When NbWTe5 (P21/m) is calculated with rev-vdW-DF2, the ΔHf is -0.20 eV atom⁻¹.

When Ba3Mg4Zn2Sb6 (P31m) is calculated with PBEsol, the CBM effective mass is 0.12 mₑ.

We ran r2SCAN on ZrNi2In5 (I4/mmm) (+1.5% biaxial strain in (001), no Poisson relaxation) and found that its average DOS within approximately ±0.2 eV of the Fermi level is 0.369 states/eV per atom, its energy relative to the unstrained structure is 5.591 meV atom⁻¹ and its direction-averaged in-plane stress σip (positive for tension) is 3.129 GPa.

When Ba4YBiO8 (Cmmm) (using the Ba4YSbO8 cell parameters) is calculated with DD-r2SCANH, the theoretical Eg^dir is 4.563 eV.

When MgCdCoAs2O8 (P1) (-0.8% biaxial strain parallel to (001)) is calculated with PBEsol+DMFT, the largest persistent d-electron local moment in the paramagnet is 2.884 Bohr magnetons and the maximum instantaneous local moment of a d shell is 2.908 Bohr magnetons.

When α-NbO2 is calculated with HSE06, the volume per atom is 11.6 A^3/atom. As measured, it has a volume of 11.71 Å³/atom (diffraction).

When NbVI6 (P-31m) is calculated with LDA, the average DOS within approximately ±0.2 eV of the Fermi level is 0.753 states/eV per atom, the spin polarisation near the Fermi level is 69.99 % and the maximum spin magnetic moment on a single atom is 1.877 Bohr magnetons.

When Ga4Al2PSb5 (P3m1) is calculated with SevenNet-0 (machine-learned potential), the wavenumber of the lowest-lying optical phonon at the Brillouin zone centre (negative if imaginary) is 26.42 cm^-1.